Computed values

AlGaNAs (space group P3m1), -2% biaxial strain in the (0001) plane by DFT-PBEsol => volume 15.6 Å³/atom
CuZr3 (space group Pm-3m), -0.5% uniaxial strain along [111] by PET-OMat-S (machine-learned potential) => volume 20.1 Å³/atom
Ca3SiTe (space group P-6m2) by WC => volume 29.3 Å³/atom
In2BiLaO6 (space group P-3m1) by PBE+D3 => volume 15.7 Å³/atom
SnHfCaSrO6 (space group F-43m) by SevenNet-l3i5 (machine-learned potential) => volume 13.8 Å³/atom
Zn2NaKF6 (space group Fm-3m), -3% uniaxial strain along [001] by SevenNet-l3i5 (machine-learned potential) => volume 13.5 Å³/atom
cubic gallium nitride, at 4.5 GPa by DFT-PBE => volume 11.5 Å³/atom; vs experimental value: GaN (P63mc) at ambient pressure: volume 11.52 Å³/atom (diffraction)
TaVSiGe (space group Pmmm) by DFT-PBE => volume 15.1 Å³/atom
Sn2VS3Se3 (space group P3m1), -2% biaxial strain in the (0001) plane by PBE+D3(BJ) => volume 21.5 Å³/atom
zirconium diselenide (space group P4_2/nmc) by DFT-PBE => volume 24.6 Å³/atom
PdCo5 (space group Amm2) by PET-OMat-S (machine-learned potential) => volume 11.7 Å³/atom
AlAgSSe (space group Cc), -0.75% biaxial strain in the (010) plane by MACE-MPA-0 (machine-learned potential) => volume 23.4 Å³/atom
In4NPAs2 (space group Cm), Cm order with 46% unlike pairs by PET-OMat-S (machine-learned potential) => volume 25.0 Å³/atom
Hf2CoNi2Si4 (space group Imm2), at 12 GPa by DFT-PBE => volume 13.7 Å³/atom
zinc metasilicate (space group Ibam) by DFT-PBEsol => volume 14.0 Å³/atom; vs experimental value: ZnSiO3 (C2/c): volume 11.05 Å³/atom (diffraction)
Ge6SSe5 (space group P2/m) by SevenNet-l3i5 (machine-learned potential) => volume 22.5 Å³/atom
Ga4P3Sb (space group Amm2) by SevenNet-l3i5 (machine-learned potential) => volume 22.8 Å³/atom
SnGe (space group P63mc) by SevenNet-l3i5 (machine-learned potential) => volume 29.1 Å³/atom
κ-carbide AlCo3C by DFT-PBEsol => volume 10.1 Å³/atom
spinel tin nitride (space group Fd-3m) by DFT-PBEsol => volume 13.2 Å³/atom
Nb4SSe7 (space group P3m1) by GFN1-xTB (tight binding) => volume 17.2 Å³/atom
Ba2ZrTiO6 (space group P4/mmm), -1.6% biaxial strain in the (100) plane by PET-OMat-S (machine-learned potential) => volume 13.8 Å³/atom
Sn2RbP3O12 (space group R-3) by MACE-MPA-0 (machine-learned potential) => volume 14.1 Å³/atom; vs experimental value: volume 13.39 Å³/atom (293 K, diffraction)
RuCo3GeSi3 (space group R3), +1.6% uniaxial strain along [11-20] by DFT-PBE => volume 12.0 Å³/atom